Compound & Space group & Case & Theory & Remark & Mean atomic volume [Å³/atom] & experiment \\
\hline
Sn2Pb2Se2TeS & Cm, #8 & - & r2SCAN0 & - & 29 & - \\
Sn2Zn2LaBa & P-3m1, #164 & - & DFT (PBEsol) & - & 28 & - \\
In4AsPSb2 & I-4, #82 & - & r2SCAN+D3(BJ)-ATM & - & 31 & - \\
VW & Fd-3m & - & r2SCAN meta-GGA & - & 15 & - \\
Sr3CaSe8 & P2 & +0.8% uniaxial strain along [001] & PET-MAD-S 1.6+D3(BJ) (machine-learned potential) & - & 28 & - \\
BiPbO2F & P21/m, #11 & +1.5% uniaxial strain along [001] & r2SCAN meta-GGA & - & 18 & - \\
IrVZr & Imma, #74 & - & PET-OMat-S (machine-learned potential) & - & 17 & - \\
Y2Ge & R-3m, #166 & - & DFT (PBEsol) & - & 29 & - \\
CaScZn4 & Pmmm & -2% biaxial strain in the (001) plane & HSE06 hybrid DFT & - & 19 & - \\
HgZnAg8Ba2 & P-6m2, #187 & - & BLYP & - & 26 & - \\
MnNiCaGe2 & I-4m2, #119 & - & r2SCAN meta-GGA & - & 17 & - \\
In4ZnSb4S & R3m, #160 & - & r2SCAN+rVV10 & - & 32 & - \\
ZnCu3 & Fm-3m & - & MACE-MPA-0 (machine-learned potential) & - & 13 & - \\
IrRhPt4Al4 & C2/m & - & DFT (PBEsol) & - & 15 & - \\
VCo & Pm-3m & - & BLYP & - & 13 & - \\
MoN2 (molybdenum dinitride) & P-6m2, #187 & at 5 GPa & DFT (PBEsol) & - & 9 & - \\
AuCuRb2C4 & Pmmm, #47 & - & DFT (PBEsol) & - & 25 & - \\
Ac4AsPH4Br2 & C2/m, #12 & - & r2SCAN meta-GGA & - & 23 & - \\
Sc2AgF8 & C2/m & - & HSE06 hybrid DFT & - & 13 & - \\
L21 GaMnFe2 & Fm-3m, #225 & - & r2SCAN+rVV10 & not the ground state & 12 & - \\
AlGa2InPN3 & Pmm2, #25 & - & DFT (PBEsol) & - & 14 & - \\
ScBaGeF & P4/nmm, #129 & +2% biaxial strain in the (110) plane & WC & - & 25 & - \\
AlSiCN & P3m1 & - & WC & - & 10 & - \\
InBiS3 & C2/m & - & r2SCAN+D3(BJ) & - & 25 & - \\
AlRhRuTa & I-4m2, #119 & - & HSE06 hybrid DFT & - & 15 & - \\
MgZr4Sc & Cmmm, #65 & - & HSE06 hybrid DFT & - & 24 & - \\
Cs2Li2Cd2TeSe3 & C2 & - & r2SCAN meta-GGA & - & 30 & - \\
TiAs (titanium monoarsenide) & P-6m2, #187 & - & HSE06 hybrid DFT & - & 17 & - \\
MgWO4 (magnesium tungsten oxide) & P21/c, #14 & - & r2SCANh+SOC & - & 27 & MgWO4 (P2/c): volume 10.98 Å³/atom (diffraction) \\
LiO (dilithium peroxide) & P42/mnm, #136 & - & WC & - & 10 & LiO (P63/mmc): volume 8.37 Å³/atom (diffraction) \\
Mg2Cd3SeS4 & Cm & - & DFT (PBEsol) & - & 24 & - \\
CsHO & Cmc21 & +1.5% biaxial strain in the (001) plane & HSE06 hybrid DFT & - & 20 & - \\